Computed values

Formula, Symmetry, Method, V/N [Å³ per atom], experimental value
Ta2NbSi6, C222, PBEsol, 14.3, -
NbW, P21/m, PBE, 16.9, -
magnesium aluminate spinel, -, rigid-ion Morse (force field), 9.4, volume 9.87 Å³/atom (diffraction)
Mn2NiAuSb2, R3m, PBEsol, 18.8, -
zinc germanium nitride (ZnGeN2), #160, PBE, 12.0, ZnGeN2 (Pna21): volume 11.40 Å³/atom (diffraction)
zinc blende cadmium telluride, #216, LDA, 33.1, volume 34.01 Å³/atom (diffraction)
ScGaN2, P3m1, PET-MAD-S 1.6 (machine-learned potential), 12.9, -
Cs2SnPbBr6, #123, PET-OMat-S+D3(BJ) (machine-learned potential), 40.6, -
NbW2, #65, PBE, 16.7, -
Ca12SiGe3O4, #25, SevenNet-0+D3(BJ) (machine-learned potential), 20.4, -
RuCo3Si8, #65, MACE-MPA-0 (machine-learned potential), 13.5, -
VHfS4, P2/m, PBE+D3(BJ), 18.9, -
CuPtAl6, #123, PBE, 15.2, -
MoRu, #187, PBEsol, 14.3, -
Zn6TeS2Se3, #5, PBE+D3, 22.6, -
ordered GaAs0.75P0.25, #215, LAK, 23.2, -
ordered Ge0.5Si0.5O2, #4, PBE, 15.4, -
Na2LiSbO4, #187, MACE-MPA-0 (machine-learned potential), 13.4, -
ZrAl3, Fmmm, SevenNet-0 (machine-learned potential), 17.5, ZrAl3 (I4/mmm): volume 17.34 Å³/atom (diffraction)
In4GaSb4P, Imm2, PBEsol, 31.3, -
Ga4As2BrCl, #6, r2SCAN, 27.5, -
B2PN, #115, SevenNet-l3i5 (machine-learned potential), 8.2, -
NaInO2, R-3m, CHGNet 0.3.0 (machine-learned potential), 12.9, -
ordered Ge0.4Si0.6, #12, PBEsol, 21.2, -